DFT results

1. ScSb3Se2Te4 (Pm): PET-MAD-S 1.6+D3(BJ) (machine-learned potential) average volume per atom 30.4 Å3/atom
2. GeSiCSn (R3m): rev-vdW-DF2 average volume per atom 17.6 Å3/atom
3. Sr2ZrSnO6 (Amm2): DFT-PBEsol average volume per atom 13.8 Å3/atom
4. indium monosulfide (InS) (I4/mcm): DFT (LDA) average volume per atom 23.2 Å3/atom [observed: InS (Pnnm): volume 23.29 Å³/atom (diffraction)]
5. TaMo5 (P2/m): PET-MAD-S 1.6 (machine-learned potential) average volume per atom 16.1 Å3/atom
6. NbMo2CrN4 (P-6m2): DFT-PBEsol average volume per atom 9.5 Å3/atom
7. LaLuAl2O6 (R3): DFT-PBE average volume per atom 10.8 Å3/atom
8. rock-salt SnTe (Fm-3m): PET-OMat-S (machine-learned potential) average volume per atom 32.8 Å3/atom [observed: volume 31.45 Å³/atom (diffraction)]
9. IrCu (P-6m2): MACE-MPA-0 (machine-learned potential) average volume per atom 13.4 Å3/atom
10. IrAl2 (P4/mmm): DFT (LDA) average volume per atom 16.5 Å3/atom
11. FePdNi2 (R3m), -2% uniaxial strain along [0001]: DFT-r2SCAN average volume per atom 12.1 Å3/atom
12. LiAlAs2O7 (C2): MACE-MPA-0 (machine-learned potential) average volume per atom 11.4 Å3/atom
13. Hf2ZrTiO8 (P-42m), +0.8% [100] uniaxial strain: DFT-PBE average volume per atom 11.0 Å3/atom
14. SiC (Imm2): GFN1-xTB (tight binding) average volume per atom 11.5 Å3/atom [observed: SiC (R3m): volume 10.33 Å³/atom (diffraction)]
15. wurtzite mercuric telluride: DFT-PBEsol (remark: doubtful) average volume per atom 34.6 Å3/atom [observed: HgTe (F-43m): volume 33.50 Å³/atom (diffraction)]
16. SiO2 (Ama2): DFT-PBEsol average volume per atom 15.5 Å3/atom [observed: SiO2 (P3221): volume 12.56 Å³/atom (diffraction)]